Relaxed structures from a DFT study of Au on Cd's site in CdS (F-43m)

They can include metastable forms and reference structures, such as a clean host or a free molecule. Learned potentials proposed many of the starting structures, and made any amorphous part.

A periodic cell (AuCd26S27, charge +1, atomic moments summing to 1.5 μB), relaxed in r2SCAN with forces of up to 0.15 eV/Å left:
54
Lattice="-8.8163 0 8.8163 0 8.8163 8.8163 -8.8163 8.8163 0" pbc="T T T"
Cd -5.885 2.967 2.93
Cd -2.921 5.837 2.922
Cd -8.802 5.915 2.933
Cd -8.811 11.73 2.943
Cd -2.949 0.048 2.953
Cd -5.823 8.758 2.996
S -4.405 4.398 4.411
S -7.342 7.327 4.442
S -10.277 10.281 4.429
Cd -2.994 8.769 5.821
Cd -5.866 0.047 5.864
Cd -2.929 2.969 5.89
Cd -5.889 5.837 5.899
Cd -11.747 5.877 5.885
Cd -8.811 8.815 5.9
Cd -5.889 11.766 5.885
S -4.429 7.332 7.349
S -7.364 4.354 7.366
S -10.281 7.33 7.352
S -13.207 10.279 7.356
S -7.348 10.292 7.352
S -10.274 13.246 7.359
Au -8.822 0.148 8.812
Cd -14.706 5.918 8.827
Cd -8.816 5.873 8.815
Cd -2.923 5.921 8.808
Cd -11.734 8.816 8.822
Cd -5.897 8.818 8.813
Cd -14.693 11.727 8.823
Cd -2.947 11.734 8.805
Cd -8.814 11.762 8.818
S -10.217 16.269 10.234
S -10.267 4.354 10.267
S -13.195 7.327 10.288
S -7.351 7.331 10.281
S -16.14 10.162 10.314
S -10.281 10.293 10.283
S -4.422 10.281 10.28
S -13.216 13.232 10.272
S -7.353 13.243 10.279
Cd -5.886 5.879 11.744
Cd -8.82 8.818 11.733
Cd -11.746 11.767 11.742
S -10.286 7.331 13.198
S -13.226 10.31 13.221
S -7.352 10.281 13.208
S -16.174 13.233 13.232
S -10.278 13.232 13.213
S -13.224 16.159 13.225
Cd -8.828 5.92 14.704
Cd -8.826 11.733 14.684
S -10.311 10.179 16.134
S -13.237 13.233 16.171
S -16.222 16.27 16.226

A periodic cell (AuCd26S27, charge +3), relaxed in r2SCAN:
54
Lattice="-8.8163 0 8.8163 0 8.8163 8.8163 -8.8163 8.8163 0" pbc="T T T"
Cd -3.301 3.233 0.269
Cd -5.86 8.701 2.866
Cd -0.152 3.005 2.975
Cd -3.1 0.077 3.073
S -4.457 4.405 4.357
S -7.377 7.357 4.364
S -10.307 10.266 4.389
Cd -3.333 8.521 5.499
Cd -8.513 3.251 5.603
Cd -2.954 2.967 5.807
Cd -0.121 5.773 5.782
Cd -5.904 5.896 5.834
Cd -11.795 5.928 5.883
Cd -8.846 8.814 5.86
Cd -5.995 11.727 5.851
Cd -5.901 0.128 5.957
S -10.299 7.338 7.312
S -13.164 10.314 7.342
S -7.424 10.29 7.326
S -10.347 13.215 7.336
S -7.318 4.437 7.398
S -4.469 7.364 7.35
S -8.037 1.172 8.469
Cd -5.574 3.164 8.721
Cd -2.994 5.88 8.746
Cd -8.837 5.949 8.792
Cd -11.739 8.804 8.783
Cd -6 8.835 8.775
Cd -8.878 11.759 8.799
Cd -5.93 14.611 8.803
Au -8.886 16.695 8.867
S -10.299 4.422 10.222
S -13.254 7.301 10.186
S -7.379 7.35 10.282
S -4.462 10.223 10.251
S -10.328 10.279 10.261
S -16.086 10.511 10.274
S -7.4 13.19 10.29
S -13.173 13.337 10.386
S -10.439 16.095 10.421
Cd -11.792 5.875 11.708
Cd -8.867 8.832 11.685
Cd -11.745 11.735 11.723
Cd -5.919 11.715 11.731
Cd -5.931 5.952 11.783
Cd -8.835 14.638 11.801
S -13.341 10.319 13.123
S -10.312 7.343 13.176
S -7.395 10.239 13.214
S -16.203 13.21 13.17
S -10.361 13.199 13.266
S -13.324 16.19 13.309
S -16.188 16.047 16.042
S -13.291 13.195 16.073

A periodic cell (AuCd26S27, charge -1), relaxed in r2SCAN with forces of up to 0.13 eV/Å left:
54
Lattice="-8.8163 0 8.8163 0 8.8163 8.8163 -8.8163 8.8163 0" pbc="T T T"
Cd -2.948 5.847 2.935
Cd -5.871 8.682 2.958
Cd -8.837 11.74 2.958
S -4.42 4.373 4.406
S -7.384 7.264 4.418
S -10.314 10.248 4.405
Cd -5.902 5.829 5.886
Cd -2.975 8.686 5.852
Cd -8.829 8.794 5.86
Cd -11.757 11.741 5.884
Cd -5.872 11.724 5.852
S -10.298 7.307 7.337
S -13.231 10.246 7.327
S -7.352 10.249 7.337
S -10.285 13.206 7.335
S -7.366 4.362 7.351
S -4.43 7.265 7.367
Au -8.868 0.994 8.842
Cd -8.831 5.849 8.815
Cd -11.774 8.792 8.809
Cd -5.875 8.793 8.81
Cd -14.691 11.72 8.807
Cd -2.978 11.748 8.815
Cd -8.82 11.752 8.806
Cd -11.672 14.727 8.878
S -10.198 16.257 10.174
S -10.301 4.377 10.286
S -13.225 7.273 10.255
S -7.352 7.309 10.282
S -10.287 10.248 10.276
S -4.42 10.254 10.292
S -13.207 13.199 10.264
S -7.35 13.21 10.272
S -16.052 10.304 10.417
Cd -5.901 11.741 11.739
Cd -8.898 14.735 11.651
Cd -11.703 17.554 11.678
Cd -8.823 8.791 11.764
Cd -11.774 11.723 11.753
Cd -14.685 14.657 11.75
S -10.267 7.271 13.216
S -13.231 10.208 13.213
S -7.339 10.249 13.221
S -16.171 13.209 13.237
S -10.283 13.205 13.184
S -13.218 16.146 13.199
Cd -8.828 11.73 14.667
Cd -11.768 14.661 14.663
Cd -14.736 17.543 14.722
Cd -17.554 14.736 14.775
S -10.437 10.313 16.029
S -13.254 13.213 16.151
S -16.246 16.26 16.232
Cd -14.788 14.738 17.54

A periodic cell (AuCd26S27, atomic moments summing to 0.8 μB), relaxed in r2SCAN with forces of up to 0.12 eV/Å left:
54
Lattice="-8.8163 0 8.8163 0 8.8163 8.8163 -8.8163 8.8163 0" pbc="T T T"
Cd -8.793 5.878 2.925
Cd -2.946 5.884 2.939
Cd -11.697 8.813 2.885
S -4.408 4.385 4.408
S -7.336 7.343 4.404
S -10.268 10.272 4.394
Cd -8.841 2.96 5.882
Cd -11.765 5.904 5.869
Cd -5.868 5.883 5.876
Cd -0.023 5.877 5.892
Cd -8.809 8.811 5.878
Cd -11.771 11.717 5.867
S -7.342 4.409 7.347
S -4.393 7.345 7.343
S -7.341 10.279 7.343
S -10.296 13.182 7.338
S -10.284 7.346 7.351
S -13.247 10.269 7.366
Au -8.819 0.043 8.816
Cd -11.739 2.952 8.786
Cd -8.816 5.877 8.817
Cd -11.758 8.812 8.825
Cd -5.874 8.813 8.807
Cd -8.816 11.748 8.816
Cd -14.707 11.77 8.846
Cd -11.728 14.7 8.8
Cd -5.905 14.699 8.831
S -10.191 16.162 10.208
S -10.287 4.407 10.289
S -13.239 7.344 10.292
S -7.345 7.347 10.285
S -16.196 10.274 10.265
S -10.29 10.28 10.29
S -4.384 10.27 10.268
S -13.211 13.245 10.291
S -7.336 13.184 10.296
Cd -14.718 8.85 11.736
Cd -5.869 5.903 11.762
Cd -8.825 8.812 11.755
Cd -5.863 11.719 11.763
Cd -17.606 11.776 11.752
Cd -11.761 11.755 11.76
S -10.293 7.344 13.231
S -13.223 10.283 13.227
S -7.363 10.272 13.24
S -16.152 13.245 13.238
S -10.293 13.245 13.214
S -13.224 16.208 13.224
Cd -11.729 8.849 14.714
Cd -5.937 8.812 14.747
Cd -14.687 11.757 14.692
S -10.248 10.272 16.185
S -13.233 13.245 16.161
S -16.257 16.162 16.242

A periodic cell (AuCd26S27, charge +2, atomic moments summing to 0.7 μB), relaxed in r2SCAN with forces of up to 0.12 eV/Å left:
54
Lattice="-8.8163 0 8.8163 0 8.8163 8.8163 -8.8163 8.8163 0" pbc="T T T"
Cd -3.243 3.183 0.279
Cd -0.13 2.998 2.961
Cd -3.047 0.057 3.055
S -7.38 7.369 4.337
S -4.459 4.427 4.361
S -10.315 10.304 4.403
Cd -3.329 8.529 5.462
Cd -8.494 3.23 5.733
Cd -2.996 2.961 5.824
Cd -0.101 5.729 5.762
Cd -5.865 5.978 5.823
Cd -8.845 8.824 5.835
Cd -5.966 11.714 5.839
Cd -5.971 0.092 6.025
S -10.31 7.363 7.307
S -7.405 10.278 7.323
S -10.352 13.193 7.327
S -7.271 4.556 7.399
S -4.402 7.394 7.366
S -13.221 10.331 7.355
S -8.298 1.238 8.461
Cd -5.652 3.166 8.762
Cd -2.917 5.902 8.789
Cd -8.841 5.993 8.804
Cd -11.77 8.826 8.773
Cd -5.967 8.835 8.784
Cd -8.87 11.752 8.792
Cd -5.909 14.565 8.78
Au -8.865 16.528 8.804
S -10.292 4.448 10.233
S -13.278 7.305 10.171
S -16.143 10.56 10.203
S -7.359 7.367 10.307
S -4.468 10.236 10.293
S -10.33 10.278 10.262
S -7.393 13.168 10.299
S -13.157 13.339 10.374
S -10.421 16.112 10.46
Cd -14.79 8.754 11.565
Cd -11.811 5.896 11.692
Cd -8.862 8.848 11.704
Cd -11.741 11.754 11.736
Cd -5.886 5.957 11.799
Cd -5.936 11.714 11.775
Cd -8.857 14.62 11.796
S -13.366 10.29 13.065
S -16.169 13.185 13.143
S -10.302 7.324 13.169
S -7.41 10.248 13.253
S -10.326 13.157 13.313
S -13.31 16.222 13.324
Cd -11.793 14.741 14.682
S -16.135 15.914 15.986
S -13.228 13.136 16.073

A periodic cell (AuCd26S27, atomic moments summing to 0.8 μB), relaxed in r2SCAN with forces of up to 0.13 eV/Å left:
54
Lattice="-8.8163 0 8.8163 0 8.8163 8.8163 -8.8163 8.8163 0" pbc="T T T"
Cd -11.69 8.784 2.916
Cd -8.736 5.842 2.968
S -4.386 4.376 4.396
S -7.297 7.335 4.419
S -10.256 10.26 4.394
Cd -8.77 2.982 5.845
Cd -11.755 5.891 5.877
Cd -5.821 5.877 5.884
Cd -8.788 8.804 5.868
Cd -11.759 11.703 5.866
Cd -8.822 14.67 5.873
S -7.306 4.405 7.345
S -10.271 7.342 7.343
S -4.344 7.335 7.35
S -7.316 10.267 7.336
S -10.28 13.169 7.332
S -13.247 10.255 7.351
Au -0.3 8.759 8.716
Cd -11.725 2.965 8.799
Cd -8.802 5.872 8.8
Cd -11.755 8.807 8.813
Cd -5.846 8.797 8.793
Cd -8.797 11.727 8.806
Cd -11.721 14.653 8.812
Cd -5.923 14.732 8.819
Cd -14.742 11.701 8.861
S -16.262 10.195 10.204
S -10.26 4.401 10.286
S -13.236 7.346 10.285
S -7.324 7.335 10.268
S -4.346 10.245 10.258
S -10.278 10.268 10.279
S -13.225 13.206 10.276
S -7.314 13.172 10.285
S -10.191 16.091 10.272
Cd -11.756 5.876 11.733
Cd -8.805 8.801 11.732
Cd -14.736 8.873 11.706
Cd -17.578 11.72 11.717
Cd -11.751 11.75 11.747
Cd -5.825 11.71 11.737
Cd -14.686 14.683 11.744
S -10.27 7.324 13.205
S -13.22 10.274 13.208
S -7.337 10.266 13.211
S -16.154 13.214 13.223
S -10.288 13.232 13.215
S -13.231 16.173 13.224
Cd -11.72 8.824 14.663
Cd -14.669 11.755 14.68
Cd -14.754 17.607 14.734
S -10.252 10.309 16.112
S -13.236 13.245 16.168
S -16.295 16.181 16.227

A periodic cell (AuCd26S27, atomic moments summing to 0.7 μB), relaxed in r2SCAN with forces of up to 0.15 eV/Å left:
54
Lattice="-8.8163 0 8.8163 0 8.8163 8.8163 -8.8163 8.8163 0" pbc="T T T"
Cd -2.948 0.04 2.932
Cd -2.926 5.808 2.915
Cd -5.803 8.705 2.983
Cd -8.805 11.733 2.97
S -4.42 4.374 4.407
S -7.353 7.306 4.431
S -10.293 10.277 4.433
Cd -2.994 8.713 5.795
Cd -5.907 5.808 5.891
Cd -8.828 8.8 5.886
Cd -5.884 11.747 5.871
Cd -11.762 11.764 5.901
S -10.289 7.303 7.339
S -4.447 7.31 7.339
S -13.226 10.245 7.334
S -7.359 10.274 7.341
S -10.276 13.238 7.34
S -7.377 4.32 7.354
Cd -8.835 5.834 8.811
Cd -2.887 5.943 8.797
Cd -11.761 8.786 8.807
Cd -5.907 8.805 8.811
Cd -14.686 11.701 8.815
Cd -2.985 11.733 8.794
Cd -8.826 11.761 8.809
Au -8.974 0.53 8.96
S -13.198 13.228 10.243
S -10.214 16.338 10.196
S -10.28 4.324 10.27
S -13.202 7.274 10.267
S -7.362 7.304 10.269
S -10.285 10.256 10.265
S -4.448 10.277 10.28
S -7.355 13.238 10.26
S -16.108 10.2 10.391
Cd -8.829 8.788 11.742
Cd -11.748 11.748 11.723
Cd -5.919 11.765 11.745
Cd -14.69 14.676 11.738
Cd -8.819 14.761 11.683
S -10.279 7.277 13.194
S -7.353 10.247 13.209
S -13.219 10.279 13.206
S -16.16 13.223 13.228
S -10.268 13.232 13.173
S -13.211 16.152 13.19
Cd -8.843 11.708 14.655
Cd -11.763 14.675 14.666
Cd -17.571 14.752 14.742
Cd -14.729 17.572 14.707
S -10.4 10.21 16.096
S -13.24 13.222 16.148
S -16.24 16.263 16.227
Cd -14.755 14.753 17.555

A periodic cell (AuCd26S27, charge -1), relaxed in r2SCAN with forces of up to 0.17 eV/Å left:
54
Lattice="-8.8163 0 8.8163 0 8.8163 8.8163 -8.8163 8.8163 0" pbc="T T T"
Cd -2.956 5.861 2.915
Cd -5.91 8.785 2.933
S -4.42 4.396 4.404
S -7.377 7.306 4.407
S -10.301 10.282 4.407
Cd -2.947 2.941 5.878
Cd -5.902 5.867 5.877
Cd -8.827 8.816 5.862
Cd -2.964 8.794 5.861
S -7.366 4.389 7.343
S -10.307 7.34 7.341
S -4.422 7.312 7.346
S -13.241 10.28 7.337
S -7.358 10.276 7.345
S -10.305 13.222 7.346
Au -8.577 0.477 8.536
Cd -5.899 2.929 8.83
Cd -8.83 5.877 8.804
Cd -11.79 8.816 8.81
Cd -5.864 8.82 8.806
Cd -2.961 11.744 8.801
Cd -8.834 11.764 8.812
Cd -5.954 14.72 8.791
Cd -11.698 14.76 8.871
S -10.219 16.252 10.201
S -10.294 4.389 10.272
S -13.245 7.319 10.272
S -7.358 7.343 10.275
S -16.132 10.291 10.327
S -10.31 10.275 10.28
S -4.42 10.278 10.3
S -13.226 13.234 10.268
S -7.375 13.217 10.297
Cd -8.814 2.929 11.744
Cd -8.915 14.746 11.693
Cd -11.701 17.589 11.695
Cd -5.874 5.888 11.753
Cd -8.833 8.818 11.752
Cd -11.79 11.761 11.756
Cd -5.905 11.756 11.753
S -10.303 7.319 13.203
S -13.254 10.263 13.214
S -7.363 10.274 13.223
S -16.181 13.236 13.222
S -10.304 13.218 13.216
S -13.228 16.181 13.215
Cd -8.814 5.911 14.724
Cd -8.857 11.736 14.701
Cd -14.71 11.764 14.677
Cd -11.787 14.69 14.681
Cd -14.736 17.606 14.716
S -10.371 10.292 16.109
S -13.258 13.227 16.168
S -16.212 16.194 16.185

A periodic cell (AuCd26S27, charge -1), relaxed in r2SCAN with forces of up to 0.23 eV/Å left:
54
Lattice="-8.8163 0 8.8163 0 8.8163 8.8163 -8.8163 8.8163 0" pbc="T T T"
Cd -5.877 2.951 2.924
Cd -0.084 2.985 2.96
S -4.419 4.42 4.406
S -7.355 7.356 4.403
S -10.33 10.286 4.417
Cd -0.09 5.876 5.843
Cd -2.967 2.954 5.886
Cd -5.879 5.916 5.876
Cd -8.818 8.847 5.861
S -7.351 4.426 7.331
S -10.289 7.363 7.343
S -4.397 7.36 7.342
S -13.245 10.296 7.346
S -7.349 10.304 7.345
S -10.33 13.232 7.36
Au -16.818 8.946 8.692
Cd -5.885 2.982 8.821
Cd -8.817 5.892 8.812
Cd -11.764 8.846 8.808
Cd -5.86 8.843 8.807
Cd -8.819 11.798 8.809
Cd -11.701 14.802 8.882
S -10.184 16.262 10.202
S -10.324 4.433 10.265
S -13.244 7.366 10.268
S -7.345 7.361 10.282
S -10.293 10.309 10.28
S -4.397 10.291 10.29
S -7.353 13.238 10.296
S -13.208 13.26 10.279
S -16.131 10.41 10.39
Cd -11.789 5.906 11.738
Cd -8.878 14.771 11.701
Cd -11.697 17.579 11.677
Cd -5.877 5.896 11.764
Cd -14.702 8.848 11.758
Cd -8.823 8.84 11.751
Cd -11.762 11.797 11.768
S -10.326 7.375 13.199
S -13.201 10.286 13.245
S -7.352 10.304 13.215
S -16.183 13.235 13.225
S -10.258 13.233 13.232
S -13.204 16.177 13.213
Cd -5.889 8.828 14.676
Cd -8.868 11.719 14.746
Cd -14.685 11.784 14.681
Cd -11.758 14.697 14.688
Cd -11.69 8.899 14.772
S -16.127 16.056 16.048
S -13.192 13.199 16.178
S -10.148 10.185 16.264
Cd -11.681 11.674 17.574
Cd -14.698 14.692 17.617

A periodic cell (AuCd26S27, charge -1), relaxed in r2SCAN with forces of up to 0.24 eV/Å left:
54
Lattice="-8.8163 0 8.8163 0 8.8163 8.8163 -8.8163 8.8163 0" pbc="T T T"
Cd -5.882 8.816 2.933
S -4.406 4.398 4.41
S -7.344 7.327 4.419
S -10.288 10.278 4.414
Cd -5.885 5.864 5.889
Cd -8.814 8.818 5.874
Cd -2.935 8.817 5.88
Cd -11.748 11.762 5.884
S -7.344 4.376 7.348
S -4.413 7.328 7.349
S -13.219 10.278 7.344
S -10.287 13.231 7.345
S -10.28 7.332 7.353
S -7.347 10.287 7.351
Au -8.826 0.19 8.81
Cd -8.817 5.849 8.816
Cd -11.759 8.818 8.818
Cd -5.873 8.818 8.815
Cd -14.708 11.722 8.846
Cd -8.815 11.785 8.817
Cd -11.717 14.74 8.851
S -10.285 4.376 10.288
S -13.214 7.327 10.287
S -7.351 7.333 10.282
S -16.142 10.261 10.307
S -10.282 10.287 10.284
S -4.41 10.278 10.291
S -13.22 13.225 10.275
S -7.341 13.231 10.291
S -10.247 16.2 10.253
Cd -11.745 5.864 11.746
Cd -17.603 11.722 11.74
Cd -5.883 11.762 11.749
Cd -8.849 14.739 11.721
Cd -11.722 17.608 11.723
Cd -8.818 8.819 11.759
Cd -11.761 11.771 11.76
Cd -14.688 14.692 11.761
S -10.285 7.327 13.218
S -13.224 10.278 13.224
S -7.341 10.278 13.222
S -16.173 13.225 13.228
S -10.275 13.225 13.222
S -13.224 16.169 13.225
Cd -8.845 11.725 14.707
Cd -14.689 11.77 14.686
Cd -17.598 14.739 14.73
Cd -11.762 14.692 14.686
Cd -14.726 17.608 14.727
S -10.308 10.267 16.14
S -13.228 13.224 16.174
S -16.198 16.201 16.201
Cd -11.742 11.725 17.603
Cd -14.729 14.739 17.598

A periodic cell (AuCd26S27, atomic moments summing to 0.7 μB), relaxed in r2SCAN:
54
Lattice="-8.8163 0 8.8163 0 8.8163 8.8163 -8.8163 8.8163 0" pbc="T T T"
Cd -5.92 3 2.919
Cd -5.862 8.8 2.945
Cd -8.801 11.666 2.895
Cd -3.011 0.075 2.999
Cd -8.834 5.937 2.95
S -4.418 4.416 4.409
S -7.342 7.345 4.441
S -10.293 10.299 4.445
Cd -5.827 0.068 5.808
Cd -2.925 3.002 5.899
Cd -5.908 5.848 5.905
Cd -8.82 8.822 5.899
S -10.283 7.324 7.349
S -4.432 7.347 7.342
S -13.204 10.299 7.343
S -7.363 4.353 7.367
S -7.353 10.298 7.355
S -10.27 13.291 7.358
Cd -14.676 5.918 8.786
Cd -8.824 5.854 8.817
Cd -2.956 5.93 8.831
Cd -11.745 8.819 8.805
Cd -5.892 8.82 8.817
Cd -14.747 11.67 8.844
Cd -2.904 11.675 8.788
Cd -8.817 11.795 8.809
Au -8.8 17.276 8.822
S -16.214 10.111 10.243
S -10.273 4.35 10.277
S -13.196 7.335 10.284
S -7.351 7.325 10.278
S -10.277 10.294 10.266
S -4.45 10.307 10.29
S -13.233 13.193 10.265
S -7.369 13.293 10.265
S -10.338 16.252 10.339
Cd -11.735 5.846 11.734
Cd -5.891 5.848 11.739
Cd -8.819 8.816 11.726
Cd -11.749 11.756 11.75
S -10.291 7.346 13.197
S -13.215 10.277 13.223
S -7.359 10.3 13.192
S -16.177 13.184 13.206
S -10.267 13.203 13.225
S -13.23 16.12 13.219
Cd -8.798 5.916 14.658
Cd -11.738 8.828 14.707
Cd -8.855 11.685 14.731
Cd -14.689 11.753 14.688
Cd -11.746 14.668 14.695
S -16.112 16.226 16.106
S -10.224 10.149 16.227
S -13.212 13.195 16.172

A periodic cell (AuCd63S64, charge +3), relaxed in r2SCAN:
128
Lattice="-11.755 0 11.755 0 11.755 11.755 -11.755 11.755 0" pbc="T T T"
Cd -3.289 3.257 0.335
Cd -0.113 2.996 3.025
Cd -2.95 5.911 2.959
Cd -11.719 8.73 3.024
Cd -8.671 11.6 2.97
Cd -3.044 0.063 3.067
S -4.404 4.391 4.388
S -7.352 7.341 4.39
S -10.283 10.302 4.386
S -13.224 13.202 4.433
Cd -2.952 2.943 5.891
Cd -5.877 5.875 5.863
Cd -14.705 8.816 5.91
Cd -8.811 8.809 5.872
Cd -17.659 11.729 5.939
Cd -11.741 11.745 5.905
Cd -8.848 14.696 5.886
Cd -11.76 17.604 5.863
S -7.347 4.398 7.347
S -10.286 7.339 7.338
S -4.405 7.35 7.338
S -13.214 10.276 7.34
S -7.346 10.298 7.327
S -16.147 13.203 7.343
S -10.29 13.222 7.347
S -13.22 16.151 7.34
Cd -3.324 11.375 8.42
Cd -11.381 3.308 8.499
Cd -0.066 8.679 8.735
Cd -14.7 5.926 8.836
Cd -8.756 5.939 8.796
Cd -2.947 5.856 8.793
Cd -17.629 8.824 8.813
Cd -11.742 8.826 8.806
Cd -5.924 8.782 8.791
Cd -8.842 11.733 8.806
Cd -14.67 11.751 8.815
Cd -17.573 14.714 8.784
Cd -11.768 14.68 8.82
Cd -5.935 14.662 8.806
Cd -8.837 17.579 8.787
Cd -8.782 0.102 8.87
S -10.222 4.452 10.348
S -13.214 7.358 10.278
S -7.333 7.354 10.319
S -16.136 10.264 10.266
S -10.288 10.276 10.289
S -4.447 10.268 10.307
S -19.014 13.237 10.3
S -13.223 13.215 10.287
S -7.383 13.216 10.272
S -16.149 16.168 10.297
S -10.299 16.151 10.279
S -13.245 19.078 10.298
S -11.075 1.13 11.489
Cd -2.994 8.758 11.726
Cd -17.543 11.744 11.746
Cd -11.761 11.75 11.749
Cd -5.958 11.756 11.734
Cd -14.679 14.686 11.748
Cd -20.256 14.894 11.672
Cd -5.912 17.631 11.727
Cd -11.745 5.956 11.753
Cd -14.683 8.82 11.761
Cd -8.822 8.833 11.764
Cd -8.842 14.689 11.755
Cd -11.768 17.593 11.752
Cd -17.557 17.681 11.761
Cd -8.763 20.429 11.785
Au -11.753 22.433 11.786
S -19.07 10.245 13.145
S -13.199 4.434 13.208
S -16.163 7.318 13.189
S -10.272 7.357 13.237
S -13.221 10.28 13.225
S -7.345 10.277 13.235
S -16.142 13.224 13.232
S -10.29 13.21 13.219
S -4.453 13.175 13.233
S -21.942 13.409 13.231
S -7.342 16.138 13.21
S -13.23 16.152 13.231
S -10.304 19.06 13.237
S -19.012 16.267 13.307
S -16.147 19.123 13.28
S -13.341 21.96 13.365
Cd -8.818 5.931 14.734
Cd -17.613 8.786 14.677
Cd -11.744 8.836 14.686
Cd -5.902 8.825 14.723
Cd -14.692 11.733 14.688
Cd -8.834 11.745 14.68
Cd -17.568 14.707 14.697
Cd -11.745 14.687 14.674
Cd -5.935 14.679 14.737
Cd -14.688 17.602 14.702
Cd -8.809 17.588 14.703
S -13.198 7.337 16.144
S -13.225 13.219 16.143
S -19.146 13.265 16.097
S -22.038 16.154 16.139
S -16.185 10.287 16.155
S -10.28 10.28 16.171
S -7.35 13.171 16.177
S -10.294 16.138 16.18
S -16.15 16.167 16.196
S -19.103 19.12 16.205
S -13.257 19.086 16.19
S -16.195 22.023 16.212
Cd -14.708 8.772 17.562
Cd -17.703 11.783 17.557
Cd -11.763 11.762 17.575
Cd -14.66 14.685 17.6
Cd -8.781 14.678 17.604
Cd -17.636 17.637 17.639
Cd -11.761 17.643 17.611
Cd -8.818 8.839 17.654
S -16.202 13.249 19.048
S -13.201 10.251 19.056
S -10.287 13.191 19.095
S -19.103 16.142 19.077
S -13.254 16.174 19.116
S -22.032 19.061 19.069
S -16.175 19.095 19.111
S -19.149 22.053 19.167
S -21.958 21.872 21.917
S -16.184 16.147 21.986
S -19.104 19.057 21.984

A periodic cell (AuCd63S64, charge -1), relaxed in r2SCAN:
128
Lattice="-11.755 0 11.755 0 11.755 11.755 -11.755 11.755 0" pbc="T T T"
Cd -2.955 2.945 0.012
Cd -2.942 5.878 2.943
Cd -5.88 8.805 2.933
Cd -0.015 2.942 2.953
Cd -8.802 11.637 2.96
S -4.411 4.404 4.411
S -7.347 7.336 4.409
S -10.313 10.233 4.42
S -13.241 13.215 4.405
Cd -5.88 5.874 5.88
Cd -8.825 8.8 5.88
Cd -2.931 8.805 5.882
Cd -11.757 11.755 5.855
Cd -5.879 11.751 5.877
Cd -14.689 14.687 5.873
Cd -11.748 17.65 5.905
S -7.347 4.402 7.348
S -4.408 7.336 7.348
S -13.226 10.279 7.341
S -7.347 10.268 7.346
S -16.163 13.225 7.347
S -10.286 13.215 7.343
S -13.228 16.162 7.349
S -10.29 7.33 7.35
Cd -8.821 5.867 8.819
Cd -11.761 8.81 8.81
Cd -5.881 8.799 8.825
Cd -2.962 11.639 8.799
Cd -14.698 11.749 8.811
Cd -8.813 11.749 8.811
Cd -17.637 14.687 8.823
Cd -11.751 14.696 8.812
Cd -14.676 17.65 8.832
S -10.283 4.405 10.283
S -13.226 7.335 10.284
S -7.351 7.33 10.29
S -4.42 10.233 10.312
S -16.169 10.28 10.284
S -10.285 10.275 10.285
S -19.105 13.213 10.271
S -13.225 13.219 10.283
S -7.343 13.215 10.284
S -16.158 16.162 10.281
S -10.283 16.162 10.283
S -13.217 19.112 10.283
Cd -14.699 8.811 11.75
Cd -20.562 14.685 11.745
Cd -5.906 17.652 11.748
Au -11.769 1.031 11.765
Cd -11.756 5.862 11.755
Cd -8.811 8.81 11.76
Cd -17.653 11.755 11.754
Cd -11.755 11.752 11.755
Cd -5.857 11.755 11.755
Cd -14.695 14.696 11.758
Cd -8.812 14.696 11.751
Cd -17.608 17.645 11.762
Cd -11.752 17.657 11.752
Cd -14.596 20.63 11.822
S -13.122 22.155 13.118
S -13.234 4.416 13.234
S -16.163 7.337 13.222
S -10.284 7.336 13.226
S -19.093 10.24 13.2
S -13.224 10.276 13.225
S -7.341 10.28 13.225
S -16.164 13.215 13.224
S -10.283 13.219 13.225
S -4.407 13.217 13.238
S -19.084 16.172 13.219
S -13.22 16.163 13.222
S -7.35 16.163 13.228
S -16.139 19.113 13.217
S -10.283 19.114 13.217
S -21.917 13.28 13.358
Cd -11.824 20.633 14.593
Cd -14.623 23.446 14.618
Cd -11.749 8.811 14.7
Cd -14.698 11.749 14.699
Cd -8.812 11.749 14.698
Cd -17.646 14.683 14.693
Cd -11.757 14.696 14.696
Cd -5.874 14.689 14.688
Cd -20.565 17.621 14.697
Cd -14.698 17.636 14.696
Cd -8.833 17.652 14.676
Cd -17.61 20.569 14.693
S -13.218 19.114 16.136
S -16.151 22.055 16.149
S -13.221 7.337 16.164
S -16.163 10.27 16.166
S -10.283 10.28 16.169
S -19.111 13.195 16.155
S -13.222 13.215 16.166
S -7.348 13.226 16.162
S -16.164 16.147 16.163
S -22.045 16.178 16.183
S -10.28 16.163 16.158
S -19.096 19.101 16.16
Cd -5.871 11.753 17.624
Cd -20.571 14.685 17.618
Cd -14.695 14.684 17.644
Cd -8.823 14.688 17.636
Cd -17.631 17.629 17.629
Cd -11.763 17.648 17.604
Cd -20.564 20.567 17.645
Cd -14.695 20.571 17.608
Cd -11.753 11.755 17.655
S -13.199 10.24 19.095
S -16.156 13.195 19.108
S -10.269 13.214 19.105
S -19.098 16.149 19.096
S -13.219 16.174 19.081
S -22.041 19.116 19.121
S -16.161 19.102 19.093
S -19.1 22.051 19.099
Cd -17.62 14.686 20.569
Cd -11.745 14.689 20.558
Cd -20.564 17.637 20.563
Cd -14.698 17.622 20.562
Cd -17.646 20.568 20.563
Cd -20.628 23.44 20.628
Cd -23.434 20.637 20.664
S -13.36 13.284 21.912
S -16.185 16.18 22.042
S -19.122 19.117 22.04
S -22.131 22.158 22.131
Cd -20.663 20.638 23.434
